First-principles data

compound	space group	case	method	remark	result	experiment
cubic perovskite barium tin oxide	-	-	HSE	-	calculated energy gap 2.6 eV	band gap = 2.95 eV (cubic perovskite, single crystal, optical transmission)
rhombohedral Y₂Sc₂AlN₅	R3m	+1% uniaxial strain along [1-100]	CAM-B3LYP+SOC	-	calculated energy gap 3.9 eV	-
Hf2CoN	Cmcm	-2.4% uniaxial strain along [010]	HSEsol	-	calculated energy gap 0.0 eV	-
cubic RuCuP	F4̄3m	-	r²SCAN	-	ρ 8.076 g/cm³; average nearest-neighbor distance 2.355 Å; a 5.439 Å; average nearest-neighbor distance at the 4-coordinate Cu site 2.355 Å	-
tetragonal ordered LiCl₀.₅I₀.₅	I4̄2d	+1.5% biaxial strain in the (001) plane	PET-OMat-S+D3(BJ) (machine-learned potential)	-	V/N 25 Å3/atom	-
tetragonal NaRhGa	P4/nmm	-	r²SCAN	-	C33 43.98 GPa; C44 4.92 GPa; Poisson's ratio from the Hill-averaged bulk and shear moduli 0.297	-
tetragonal LiZnSbO₄	I4̄	-	SevenNet-l3i5+D3(BJ) (machine-learned potential)	-	V/N 14 Å3/atom	-
monoclinic GeHf₃O₈	P2/m	-	r²SCAN	-	Debye temperature from elastic constants 534.2 K	-
orthorhombic CsH₂SI	Pmma	-	r²SCAN	-	hole effective mass (harmonic mean over directions) 1.556 m_e	-
orthorhombic Sc₂Ru₃In	Cmmm	-	r2SCAN+SOC	-	ΔEf -0.4 eV per atom	-
CaAuCu	Imm2	-	GGA-PBEsol	-	ΔEf -0.5 eV per atom	-
trigonal Pb₃Sn₃S₂Se₄	P3̄m1	+2.25% uniaxial strain along [1-100], other dimensions held	rev-vdW-DF2	-	calculated energy gap 0.0 eV	-
tetragonal BaScSb	P4/nmm	-	GGA-PBEsol	-	ρλ product along [001] 31.37 10⁻¹⁶ Ω m²; Poisson's ratio from the Hill-averaged bulk and shear moduli 0.290; polycrystalline longitudinal elastic wave velocity vl 2.793 km/s; transverse sound velocity vt of the polycrystalline aggregate 1.518 km/s; Debye temperature from elastic constants 159.2 K	-
orthorhombic ScRuGa	Cmcm	-	WC	-	V/N 16 Å3/atom	-
orthorhombic Y₂IrSi	Amm2	-1% uniaxial strain along [001]	r2SCAN+SOC	-	DOS within ~0.2 eV of EF 0.632 states/eV per atom; avg. Fermi velocity vF 3.189 10⁵ m/s; E_strained − E_unstrained 0.395 meV per atom; uniaxial stress (tension positive) -0.698 GPa	-
hexagonal Zr₂PtPdAl₂	P6̄m2	-	r²SCAN	-	in-plane ρ0 × λ (⊥ c) 22.78 10⁻¹⁶ Ω m²; ρλ product along [001] 5.157 10⁻¹⁶ Ω m²; Poisson's ratio from the Hill-averaged bulk and shear moduli 0.346; polycrystalline longitudinal elastic wave velocity vl 4.893 km/s; transverse sound velocity vt of the polycrystalline aggregate 2.373 km/s; Debye temperature from elastic constants 307.4 K	-
TiPtPd2	P4/mmm	on the lattice of HfPtPd2	HSE	doubtful: the average over energy may be far from the value at the Fermi level itself, and can even change the other way	DOS within ~0.2 eV of EF 0.184 states/eV per atom; avg. Fermi velocity vF 4.987 10⁵ m/s	-
Sb4Se3	Pnma	-	HSE06+D3(BJ)	-	calculated energy gap 1.2 eV	-
Sr2InO4	I4/mmm	-	HSE	without LO-TO splitting	highest phonon wavenumber at q = 0 (without LO–TO splitting) 695 cm^-1	-
tetragonal Na₃Pd	I4/mmm	-	SCAN	-	DOS within ~0.2 eV of EF 0.369 states/eV per atom; avg. Fermi velocity vF 6.360 10⁵ m/s	-
tetragonal SrNiZnAl₂	I4mm	-	GGA-PBEsol	-	bulk modulus B 70 GPa	-
monoclinic Cu₂Ga₂Se₃S	C2	at 4 GPa	r²SCAN	without LO-TO splitting	highest phonon wavenumber at q = 0 (without LO–TO splitting) 354 cm^-1	-
orthorhombic MgScPt	Cmcm	-3% biaxial strain in the (001) plane	PET-OMat-S (machine-learned potential)	without LO-TO splitting	highest phonon wavenumber at q = 0 (without LO–TO splitting) 354 cm^-1	-
triclinic TaWNb₈	P1̄	-	HSE	-	V/N 18 Å3/atom	-